DFT results

cubic FeGe / r2SCAN / calculated energy band gap: 0.0 eV; vs experiment: band gap 0 eV (a metal, no gap)
Li₂YSc₆ZrV₂N₁₁ [No. 6] / r2SCAN / calculated energy band gap: 0.0 eV
NiCo₂S₆ [No. 61] / r2SCAN / calculated energy band gap: 0.0 eV
CsRb₃Cr₃VCl₁₂ [No. 148] / r2SCAN+rVV10 / calculated energy band gap: 0.3 eV
Sr₄ZnO₅ [No. 29] / r2SCAN / calculated energy band gap: 2.1 eV
Li7Nb2O9 [P-1] / r2SCAN / calculated energy band gap: 1.5 eV
CuZr₂MoN₄ [No. 2] / r2SCAN / calculated energy band gap: 0.7 eV
SbS₂ [No. 4] / HSE06 / calculated energy band gap: 1.7 eV
simple hexagonal Sn, treated as non-magnetic / r2SCAN+U+rVV10 / calculated energy band gap: 0.0 eV; vs experiment: Sn (α (gray tin)): band gap 0.0 eV
BaTa₄O₁₁ [No. 182] / r2SCANh / calculated energy band gap: 4.8 eV
LiAsF6 [R-3] / HSE06 / calculated energy band gap: 8.4 eV
C₂H₄As₄O₄ [No. 11] / HSE06+D3 / calculated energy band gap: 3.7 eV
TlAg₂IO₆ [No. 148] / HSE06 / calculated energy band gap: 0.3 eV
Ti5W [Cmmm] / r2SCAN / calculated energy band gap: 0.0 eV
Hf₄TaBC₄ [No. 87] / r2SCAN / calculated energy band gap: 0.0 eV
MnZrSe3 [R-3] / r2SCAN+rVV10 / calculated energy band gap: 1.0 eV
PbYF₇ [No. 4] / r2SCAN / calculated energy band gap: 3.7 eV
YMg3AsP2 [P-3m1] / r2SCAN+rVV10 / calculated energy band gap: 1.0 eV
TaV₂C₂ [No. 11] / r2SCAN / calculated energy band gap: 0.0 eV
CuFeCrO₃ [No. 63] / r2SCAN+U / calculated energy band gap: 0.0 eV
SrLaFeMoO₆ [No. 4] / r2SCAN+U / calculated energy band gap: 1.1 eV
SiS [No. 63] / r2SCAN+rVV10 / calculated energy band gap: 0.2 eV
Li₂Ba₄ScOsO₆F₆ [No. 139] / HSE06 / calculated energy band gap: 2.7 eV
Sr2SnWO6 [P21] / r2SCAN / calculated energy band gap: 2.8 eV
Be2(BO3)(NO3) [P1] / HSE06 / calculated energy band gap: 5.8 eV
MnMoTeO₆ [No. 18] / HSE06 / calculated energy band gap: 3.2 eV
MgZr2CN2 [R3m] / HSE06 / calculated energy band gap: 1.3 eV
Ge₃WN₄ [No. 164] / r2SCAN / calculated energy band gap: 0.0 eV
PtIrBr₇ [No. 14] / r2SCAN+rVV10 / calculated energy band gap: 1.2 eV
TeO₃ [No. 167] / HSE06 / calculated energy band gap: 3.0 eV; vs experiment: band gap 3.1 eV (reanalysis of a published diffuse reflectance spectrum)
ordered Hg₀.₂Cd₀.₈Te [No. 160] / HSE06+D3 / calculated energy band gap: 1.1 eV; vs experiment: Hg0.2Cd0.8Te (alloy, F-43m): band gap 1.05 eV (300 K, optical transmission)
CsTe₃I [No. 4] / r2SCAN / calculated energy band gap: 1.0 eV